DFT results

crystal	symmetry	system	theory	remark	result	experiment
La4PS2Ti	P2/m	-	r2SCAN+D3(BJ)	doubtful: it includes the strain energy of another functional's geometry	E_form -1.38 eV per atom	-
IrNi4	Immm	-	SevenNet-l3i5 (machine-learned potential)	-	E_form 0.03 eV per atom	-
Ge2Nb3SiV3	P-62m	-	PBEsol	-	589 nm reflectivity 54.36 %; index of refraction at 589 nm 3.445; imaginary part of the refractive index at 589 nm 3.230; index of refraction at 193 nm 1.767; imaginary part of the refractive index at 193 nm 2.214	-
Br2SSn2	R-3m	-	r2SCAN+rVV10	-	hole conductivity effective mass (directional harmonic mean) 0.355 mₑ; Voigt–Reuss–Hill shear modulus 11.93 GPa; Young's modulus (Voigt–Reuss–Hill average) 30.78 GPa; elastic modulus C11 51.14 GPa; elastic modulus C12 17.16 GPa	-
Ge7Si	P-4m2	-	GFN1-xTB (tight binding)	-	lowest q = 0 optical phonon frequency ν_opt (minus sign if imaginary) 54.18 1/cm	-
AuCaCoSi2	I-4m2	-	HSE06	-	elastic modulus C13 67.62 GPa; elastic modulus C33 190.5 GPa; elastic modulus C44 63.20 GPa; maximum atom-resolved spin moment 1.936 μB; Poisson's ratio (Hill) 0.244; longitudinal wave velocity of the polycrystalline aggregate 5.128 km/s	-
Al5AsP2Sb2	Imm2	at 3 GPa	r²SCAN	doubtful	conduction-band effective mass 0.31 mₑ	-
MoPt3	R-3m	-	HSEsol	-	density of states within about 0.2 eV of the Fermi energy 0.575 states/eV per atom; average electron speed at the Fermi level 7.131 10⁵ m/s	-
rock-salt YTe	Fm-3m	-	PET-OMat-S (machine-learned potential)	-	V/N 29.3 Å³/atom	volume 28.57 Å³/atom (diffraction)
MoPt7	I4/mmm	-	PBEsol	-	V/N 15.0 Å³/atom	-
C7H4Cl2O	P2_1	-	r2SCAN+D3(BJ)	-	lowest q = 0 optical phonon frequency ν_opt (minus sign if imaginary) 22.38 1/cm	-
AlCu4Zn	C2/m	-	PBEsol+D3(BJ)	doubtful: it includes the strain energy of another functional's geometry	E_form -0.14 eV per atom	-